{"formula": "technetium manganese boride Tc2MnB3", "sg": "Cmcm", "xc": "DFT-r2SCAN", "average volume per atom [Å³ per atom]": 9}
{"formula": "barium iron copper phosphide BaFeCu5P2", "sg": "P4/mmm", "xc": "r2SCAN+rVV10", "average volume per atom [Å³ per atom]": 16}
{"formula": "NaPtBi", "sg": "P4/nmm", "xc": "DFT-r2SCAN", "average volume per atom [Å³ per atom]": 25}
{"formula": "PrMg2PdGe", "sg": "I4/mmm", "xc": "DFT-r2SCAN", "average volume per atom [Å³ per atom]": 21}
{"formula": "Cs2TiSiO5", "sg": "C2/m", "xc": "DFT-r2SCAN", "average volume per atom [Å³ per atom]": 20}
{"formula": "calcium lutetium oxide CaLu2O4", "sg": "R-3m", "xc": "DFT-r2SCAN", "average volume per atom [Å³ per atom]": 13, "lab value": "CaLu2O4 (Pnma): volume = 13.29 Å³/atom (diffraction)"}
{"formula": "intermetallic Hf2NiPt", "sg": "P21/m", "case": "non-spin-polarized", "xc": "DFT-r2SCAN", "average volume per atom [Å³ per atom]": 17}
{"formula": "lithium vanadium chloride LiVCl3", "sg": "Cmcm", "xc": "DFT-PBE", "average volume per atom [Å³ per atom]": 27}
{"formula": "NaAlSi3O8", "sg": "P2", "xc": "DFT-r2SCAN", "average volume per atom [Å³ per atom]": 14, "lab value": "NaAlSi3O8 (P-1): volume = 12.77 Å³/atom (diffraction)"}
{"formula": "intermetallic LiCaBi", "sg": "Pnma", "xc": "DFT-PBE", "average volume per atom [Å³ per atom]": 26}
{"formula": "Cs2FeIF6", "sg": "P4/m", "xc": "r2SCAN+U", "average volume per atom [Å³ per atom]": 22}
{"formula": "MgSiO2(OH)2", "sg": "Pm", "xc": "DFT-r2SCAN", "average volume per atom [Å³ per atom]": 7}
{"formula": "Y2NH3", "sg": "I-42d", "xc": "DFT-r2SCAN", "average volume per atom [Å³ per atom]": 13}
{"formula": "intermetallic YTa2Os3", "sg": "P4/mmm", "xc": "DFT-r2SCAN", "average volume per atom [Å³ per atom]": 17}
{"formula": "manganese(III) hydroxide", "sg": "P212121", "xc": "r2SCAN+U+rVV10", "average volume per atom [Å³ per atom]": 8}
{"formula": "KMn4NCl6", "sg": "Pma2", "xc": "r2SCAN+U", "average volume per atom [Å³ per atom]": 24}
{"formula": "vacancy-ordered double perovskite cesium titanium iodide", "xc": "rev-vdW-DF2", "average volume per atom [Å³ per atom]": 41}
{"formula": "Pd2HgSn3", "sg": "R3m", "xc": "DFT-r2SCAN", "average volume per atom [Å³ per atom]": 22}
{"formula": "NbON", "sg": "Pmmn", "xc": "DFT-PBE", "average volume per atom [Å³ per atom]": 14, "lab value": "NbON (P21/c): volume = 10.65 Å³/atom (diffraction)"}
{"formula": "lithium magnesium iron fluoride LiMgFeF6", "sg": "P-421m", "xc": "r2SCAN+U", "average volume per atom [Å³ per atom]": 11}
{"formula": "ordered CoIn0.2Ga0.8", "sg": "P4/mmm", "xc": "DFT-r2SCAN", "average volume per atom [Å³ per atom]": 12}
{"formula": "MnF4", "sg": "P-1", "xc": "r2SCAN+U", "average volume per atom [Å³ per atom]": 12}
{"formula": "Heusler Pd2ZrSn", "xc": "DFT-r2SCAN", "average volume per atom [Å³ per atom]": 18}
{"formula": "Na7Mn2Cl8F3", "sg": "Cmcm", "xc": "r2SCAN+U", "average volume per atom [Å³ per atom]": 21}